DFT results

Task: estimate the r2SCAN, averaged at 300 K result for LiInSi2O6 (space group No. 15).
Answer: mean hole effective mass m_h* 5.02 m_e

Q: What does HSE06 give for CaSnTe2 (space group No. 123)?
A: The computed direct band gap is 0.50 eV.

Q: What does r²SCAN give for In2(CN2)3 (space group No. 167)?
A: The formation energy from the elements is -0.04 eV/atom.

Task: estimate the r2SCAN, from the optical spectrum result for YHfN2 (space group No. 166).
Answer: plasma frequency of the conduction electrons 6.40 eV

Q: What does r²SCAN give for yttrium trifluoride (YF3) (space group No. 164)?
A: The volume is 14.6 Å^3/atom.
In experiments on YF3 (Pnma), the volume is 11.95 Å³/atom (diffraction).

Task: estimate the r²SCAN result for LuRu2Si2 (space group No. 139).
Answer: volume 16.1 Å^3/atom
In experiments on LuRu2Si2 (I4/mmm), the volume is 16.06 Å³/atom (diffraction).

Task: estimate the PBEsol result for Nb3GaB4 (space group P-6m2).
Answer: electron-phonon-coupling-weighted log-average phonon energy 32.5 meV, intrinsic London penetration depth 42 nm, superconducting coherence length in the clean limit 2268 nm and electron–phonon coupling constant times mean square phonon energy 819 meV²

Task: estimate the r²SCAN result for MgHfF6 (space group No. 148).
Answer: electronic part of the relative permittivity (ε_el) 1.98, min ω_opt(Γ) 60 cm^-1 and max. Gamma-point phonon frequency (incl. LO/TO splitting) 658 cm^-1